Q: What does r2SCAN give for novgorodovaite (CaCH2O3Cl) (-1% biaxial strain in the (001) plane)?
A: The calculated smallest direct gap is 4.091 eV.

Q: What does PBE+D3(BJ) give for Bi2SeTe2 (#166) (remark: doubtful: the gap is so narrow that the bands may be crossed or inverted)?
A: The calculated smallest direct gap is 0.045 eV.
Experiment gives Bi2SeTe2 (R-3m) a band gap of 0.3 eV.

Task: estimate the TPSS result for rock-salt sodium iodide (+0.5% biaxial strain in the (111) plane).
Answer: calculated smallest direct gap 3.862 eV
Measurements on unstrained NaI (Fm-3m) find a band gap of 5.8 eV.

Task: estimate the GW (G₀W₀@PBE) result for zinc-blende cadmium selenide (at 6 GPa).
Answer: calculated smallest direct gap 1.514 eV
Experimentally, CdSe (zincblende, F-43m) at ambient pressure has a band gap of 1.67 eV.

Task: estimate the HSE06 result for SnCd2GeO6 (#146) (on the lattice of Zn2SnGeO6).
Answer: calculated smallest direct gap 2.998 eV

Task: estimate the HSE06@PBE result for moissanite-6H (silicon carbide).
Answer: calculated smallest direct gap 4.160 eV
Experiment gives SiC (3C, F-43m) a smallest direct gap of 6.0 eV (298 K).

Q: What does HSE06@PBE give for Ge2SnSiO8 (#6) (-0.5% biaxial strain in the (001) plane)?
A: The calculated smallest direct gap is 3.668 eV.

Q: What does GW (G₀W₀@PBE) give for zirconium titanate (#119) (+2% biaxial strain in the (001) plane, other dimensions held)?
A: The calculated smallest direct gap is 3.835 eV.
Measurements on unstrained ZrTiO4 (alloy, Pbcn) find a band gap of 3.65 eV (diffuse reflectance at room temperature).

Q: What does HSE06@PBE give for silver niobate (#63) (-1% uniaxial strain along [001])?
A: The calculated smallest direct gap is 2.888 eV.
Experimentally, unstrained AgNbO3 (Pbcm) has a band gap of 2.8 eV (polycrystal, UV-vis absorption).

Task: estimate the GW (G₀W₀@PBE) result for Hf2SrBaO6 (#160).
Answer: calculated smallest direct gap 5.206 eV

Q: What does r2SCAN0 give for cubic perovskite cesium strontium fluoride?
A: The calculated smallest direct gap is 9.670 eV.

Q: What does HSE06@PBE give for B1 lithium hydride (+1.5% uniaxial strain along [110])?
A: The calculated smallest direct gap is 3.970 eV.

Q: What does HSE06 give for Cd4SSeTe2 (#6) (at 0.5 GPa)?
A: The calculated smallest direct gap is 0.706 eV.

Q: What does PBE0@PBE give for Sn2CdMgO6 (#146)?
A: The calculated smallest direct gap is 4.138 eV.

Task: estimate the HSE06+D3(BJ) result for scandium tantalate (#30) (+1.6% uniaxial strain along [001], other dimensions held).
Answer: calculated smallest direct gap 5.240 eV

Q: What does revTPSS give for Ge9Si (#160)?
A: The calculated smallest direct gap is 0.423 eV.